Simulation summary

* BiPdTe (P-3m1): r2SCAN+rVV10 average volume per atom 26 Å³ per atom
* Cu3SbS4 (P-43m): hybrid DFT (HSE06) average volume per atom 24 Å³ per atom; vs measured: Cu3SbS4 (I-42m): volume 19.49 Å³/atom (diffraction)
* SbTeCl (P3m1): r2SCAN+rVV10 average volume per atom 31 Å³ per atom
* Y2Cd14Zn3 (R-3m), no spin: DFT (r2SCAN) average volume per atom 21 Å³ per atom
* Mg4GeS5 (I4): DFT (r2SCAN) average volume per atom 18 Å³ per atom
* ordered Mg0.5Cd0.5Ni3N (Fm-3m): DFT (r2SCAN) average volume per atom 11 Å³ per atom
* MoTeSe2 (P-6m2): r2SCAN+rVV10 average volume per atom 24 Å³ per atom
* wurtzite AlSb (P6_3mc): r2SCAN+rVV10 average volume per atom 29 Å³ per atom; vs measured: AlSb (F-43m): volume 28.86 Å³/atom (diffraction)
* GeIrSe (P21/c): r2SCAN+rVV10 average volume per atom 18 Å³ per atom
* GeSi5P4 (Imm2): DFT (r2SCAN) average volume per atom 23 Å³ per atom
* KSbTe2 (R-3m): r2SCAN+rVV10 average volume per atom 35 Å³ per atom
* SrNd3ON3 (P4/mmm): DFT (r2SCAN) average volume per atom 17 Å³ per atom
* Cu3BO3 (R32): hybrid DFT (HSE06) average volume per atom 12 Å³ per atom
* InBr (Pm-3m): r2SCAN+rVV10 average volume per atom 30 Å³ per atom; vs measured: InBr (Cmcm): volume 32.67 Å³/atom (diffraction)
* LiAuAs2Te4 (C2/m): r2SCAN+rVV10 average volume per atom 26 Å³ per atom
* Ag2ScGaF12 (P-1): r2SCAN+rVV10 average volume per atom 13 Å³ per atom
* Y3Ge5 (P-62m): DFT (r2SCAN) average volume per atom 22 Å³ per atom
* Li2Se2O5 (C2): DFT (r2SCAN) average volume per atom 15 Å³ per atom
* IrAl2Ge3 (I4cm): DFT-PBEsol average volume per atom 17 Å³ per atom
* ordered Rb0.5Na0.5MgF3 (Pmm2): DFT (r2SCAN) average volume per atom 13 Å³ per atom
* Ba2TeO5 (P4/mmm): hybrid DFT (HSE06) average volume per atom 18 Å³ per atom
* ordered Ba2.25Ca0.75LaSb3 (R3): r2SCAN+rVV10 average volume per atom 37 Å³ per atom
* La2BeSi3 (P-6m2): DFT (r2SCAN) average volume per atom 21 Å³ per atom
* BI3 (P63/mmc): r2SCAN+D4 average volume per atom 54 Å³ per atom; vs measured: BI3 (P63/m): volume 38.96 Å³/atom (diffraction)
* Tl4CuSe3 (R3m): DFT-PBEsol average volume per atom 27 Å³ per atom
* Zn(H2PO2)2 (Pmma): DFT (r2SCAN) average volume per atom 12 Å³ per atom
* Ag2PdI6 (C2/m): r2SCAN+rVV10 average volume per atom 34 Å³ per atom
* AgAlGeSe4 (I-4): DFT (r2SCAN) average volume per atom 26 Å³ per atom
* Na4CaBi2 (R3m): r2SCAN+rVV10 average volume per atom 30 Å³ per atom
* Li3Al2 (R-3m): DFT (r2SCAN) average volume per atom 16 Å³ per atom
* SrPd2As2 (P4/mmm): DFT (r2SCAN) average volume per atom 20 Å³ per atom
* NaGaSe2 (I4/mcm): HSE06+D3 average volume per atom 21 Å³ per atom